First-principles data

Within r2SCAN meta-GGA, ScInGa2N4 (C2/m) (remark: without LO-TO splitting) is found to have a maximum zone-center phonon frequency (no LO-TO splitting) of 628 cm-1.
CuNb2S5O (P1) (+4.5% strain applied along the [010] axis) was studied in PET-OMAD-S (machine-learned potential) (remark: without LO-TO splitting), where its maximum zone-center phonon frequency (no LO-TO splitting) equals 645 cm-1.
Mg3Pt2In (P4/mmm) was studied in MACE-MPA-0 (machine-learned potential) (remark: without LO-TO splitting), where its maximum zone-center phonon frequency (no LO-TO splitting) equals 279 cm-1.
MnP-type PtGe (Pnma) (+1.5% biaxial strain in the (001) plane) was studied in DFT (PBEsol) (remark: without LO-TO splitting), where its maximum zone-center phonon frequency (no LO-TO splitting) equals 245 cm-1.
Within MACE-MPA-0 (machine-learned potential), Pd3InSnBi (R3) (remark: without LO-TO splitting) is found to have a maximum zone-center phonon frequency (no LO-TO splitting) of 164 cm-1.
Within DFT (PBEsol), AgAs3O6 (P2/m) (remark: without LO-TO splitting) is found to have a maximum zone-center phonon frequency (no LO-TO splitting) of 596 cm-1.
Within DFT (PBEsol), Co4PtNi (P6/mmm) (at p = 3 GPa) (remark: without LO-TO splitting) is found to have a maximum zone-center phonon frequency (no LO-TO splitting) of 302 cm-1.
FrNiH (Cmcm) (using the FrPdH cell parameters) was studied in DFT (PBEsol) (remark: without LO-TO splitting), where its maximum zone-center phonon frequency (no LO-TO splitting) equals 1661 cm-1.
AlB2-type ZrB2 (P6/mmm) (+0.5% biaxial strain in the (10-10) plane) was studied in DFT (PBEsol) (remark: without LO-TO splitting), where its maximum zone-center phonon frequency (no LO-TO splitting) equals 789 cm-1.
KLuO2 (P63/mmc) (strained +4.5% in shear between [1-100] and [11-20]) was studied in MACE-MPA-0 (machine-learned potential) (remark: without LO-TO splitting), where its maximum zone-center phonon frequency (no LO-TO splitting) equals 518 cm-1.
Within EAM (force field), Fe2Co (Fd-3m) (using the Fe2Pd cell parameters) (remark: without LO-TO splitting) is found to have a maximum zone-center phonon frequency (no LO-TO splitting) of 457 cm-1.
Within HSE06+D3, LiH4WNS4 (I-4) (remark: without LO-TO splitting) is found to have a maximum zone-center phonon frequency (no LO-TO splitting) of 3418 cm-1.
CsRbSrS2O8 (R3m) (using the CsRbSrSe2O8 cell parameters) was studied in DFT (PBEsol) (remark: without LO-TO splitting), where its maximum zone-center phonon frequency (no LO-TO splitting) equals 1139 cm-1.
Cs2PdH6 (Fm-3m) was studied in MACE-MPA-0 (machine-learned potential) (remark: without LO-TO splitting), where its maximum zone-center phonon frequency (no LO-TO splitting) equals 1980 cm-1.
Ga4NP3 (R3m) was studied in GFN1-xTB (tight binding) (remark: without LO-TO splitting), where its maximum zone-center phonon frequency (no LO-TO splitting) equals 430 cm-1.
Within HSE06 hybrid DFT, sodium metaborate (Cmc21) (-3% strain applied along the [010] axis) (remark: without LO-TO splitting) is found to have a maximum zone-center phonon frequency (no LO-TO splitting) of 1489 cm-1.
ScBrI2 (P21/m) was studied in PET-OMat-S (machine-learned potential) (remark: doubtful: it relaxed to a cell whose proportions differ from the given one's by over 8%; without LO-TO splitting), where its maximum zone-center phonon frequency (no LO-TO splitting) equals 254 cm-1.
SiO2 (C2221) (+4.5% uniaxial strain along [001], other dimensions held) was studied in r²SCAN+D3(BJ) (remark: doubtful: the cell's symmetry or starting geometry may have kept it from a lower structure; without LO-TO splitting), where its maximum zone-center phonon frequency (no LO-TO splitting) equals 1262 cm-1. In the lab, unstrained SiO2 (P42/mnm) shows a highest zone-centre phonon of 966.2 cm⁻¹ (Raman).
Within HSE06 hybrid DFT, Mg6SeTe5 (R3) (remark: without LO-TO splitting) is found to have a maximum zone-center phonon frequency (no LO-TO splitting) of 278 cm-1.
NbRhIr2 (P4/mmm) (using the NbRhCo2 cell parameters) was studied in HSE06 hybrid DFT (remark: without LO-TO splitting), where its maximum zone-center phonon frequency (no LO-TO splitting) equals 299 cm-1.
B3N2P (I-4m2) was studied in DFT (PBEsol) (remark: without LO-TO splitting), where its maximum zone-center phonon frequency (no LO-TO splitting) equals 1035 cm-1.
Within r²SCAN+D4, antifluorite dimagnesium carbide (+0.75% (110) biaxial strain) (remark: without LO-TO splitting) is found to have a maximum zone-center phonon frequency (no LO-TO splitting) of 421 cm-1.
Within MACE-MPA-0 (machine-learned potential), Mg2ScAu (F-43m) (remark: without LO-TO splitting) is found to have a maximum zone-center phonon frequency (no LO-TO splitting) of 255 cm-1.
Within r2SCAN meta-GGA, Al5P2AsN2 (I-4m2) (remark: without LO-TO splitting) is found to have a maximum zone-center phonon frequency (no LO-TO splitting) of 594 cm-1.
AsSeCl (P21/m) was studied in DFT-LDA (remark: without LO-TO splitting), where its maximum zone-center phonon frequency (no LO-TO splitting) equals 276 cm-1.
Within PET-OMAD-S (machine-learned potential), NbWGe2Si2 (P4mm) (remark: without LO-TO splitting) is found to have a maximum zone-center phonon frequency (no LO-TO splitting) of 361 cm-1.
In2Ga3AsSb4 (R3m) was studied in DFT (PBEsol) (remark: without LO-TO splitting), where its maximum zone-center phonon frequency (no LO-TO splitting) equals 239 cm-1.
SrScPd2Al (I-4m2) was studied in DFT (PBEsol) (remark: without LO-TO splitting), where its maximum zone-center phonon frequency (no LO-TO splitting) equals 286 cm-1.
Within DFT (PBEsol), CaSc2O4 (Fd-3m) (remark: without LO-TO splitting) is found to have a maximum zone-center phonon frequency (no LO-TO splitting) of 624 cm-1.
Within MACE-MPA-0 (machine-learned potential), WPtCd (P4/nmm) (+3% (001) biaxial strain) (remark: without LO-TO splitting) is found to have a maximum zone-center phonon frequency (no LO-TO splitting) of 146 cm-1.
Within PET-OMAD-S (machine-learned potential), LuAu4 (I4/mmm) (remark: without LO-TO splitting) is found to have a maximum zone-center phonon frequency (no LO-TO splitting) of 180 cm-1.
Within r2SCAN meta-GGA, L12 Fe3Ga (Pm-3m) (strained +1.5% in shear between [001] and [110]) (remark: without LO-TO splitting) is found to have a maximum zone-center phonon frequency (no LO-TO splitting) of 309 cm-1.